Cd2Mn3O8 (C2/m) by r2SCAN+U → volume 11.3 Å³/atom; vs measured: volume = 11.22 Å³/atom (diffraction)
CdInSnMoO6 (R3, No. 146) by r2SCAN+U → volume 12.5 Å³/atom
In3SbS4 (I-42d) by r2SCAN+rVV10 → volume 25.3 Å³/atom
Ba5Zr2P3 (P-1, No. 2) by r²SCAN → volume 40.6 Å³/atom
Zr8TaN9 (I4/mmm, No. 139) by r²SCAN → volume 11.9 Å³/atom
Gd4MgMnCr2O12 (P-1, No. 2) by r2SCAN+U → volume 11.2 Å³/atom
TaNb4Fe4Si4 (I4/m, No. 87) by r²SCAN → volume 14.4 Å³/atom
Y4Co3MnO14 (R-3m) by r2SCANh → volume 10.7 Å³/atom
CaRuSiSe5 (P21, No. 4) by r²SCAN → volume 23.7 Å³/atom
AgGaSn (F-43m, No. 216), no spin by r2SCAN+rVV10 → volume 21.9 Å³/atom
LaW2As5 (P21/c, No. 14) by r2SCAN+rVV10 → volume 21.0 Å³/atom
Y3Sn (P63/mmc) by r²SCAN → volume 28.7 Å³/atom
SrMn3O4 (Pnma, No. 62) by r2SCAN+U → volume 12.4 Å³/atom
CuInO (P3) by r²SCAN → volume 13.5 Å³/atom
V2RuSi6 (C2, No. 5) by r²SCAN → volume 12.5 Å³/atom
TiV2O4 (Cm) by r2SCAN+U → volume 11.1 Å³/atom
SnGe2 (P-3, No. 147) by r²SCAN → volume 26.8 Å³/atom
Co2Sc2Se5 (I4/mmm) by r2SCAN+rVV10 → volume 19.7 Å³/atom
LaNbF7 (P-1) by r2SCAN+rVV10 → volume 13.8 Å³/atom
SrB2O3(OH)2 (P21, No. 4), no spin by r2SCAN+rVV10 → volume 8.6 Å³/atom
Cr2TiO6 (P42/mnm) by r2SCAN+U → volume 9.8 Å³/atom
Tb2OI2 (R-3m, No. 166) by rev-vdW-DF2 → volume 25.3 Å³/atom
NaAu3Sn4 (P63mc, No. 186) by r²SCAN → volume 24.0 Å³/atom
Zr2Ge3 (Immm, No. 71) by r²SCAN → volume 18.6 Å³/atom
BiV3O6 (C2/m) by r2SCAN+U+rVV10 → volume 12.5 Å³/atom
SrNi2C2 (Pm) by r²SCAN → volume 15.6 Å³/atom
PrZrCl7 (P-1) by r2SCAN+rVV10 → volume 31.1 Å³/atom
Sb2SiS5 (P-1, No. 2) by r2SCAN+rVV10 → volume 25.3 Å³/atom
Cu3Al2CrO6 (C2/m, No. 12) by r2SCAN+U → volume 10.3 Å³/atom
TiSbTe4 (P3) by r2SCAN+rVV10 → volume 31.0 Å³/atom
Zn2PdIrS5 (Pm, No. 6) by r2SCAN+rVV10 → volume 18.3 Å³/atom
MgSn3Te4 (Pm-3m, No. 221) by r2SCAN+rVV10 → volume 30.4 Å³/atom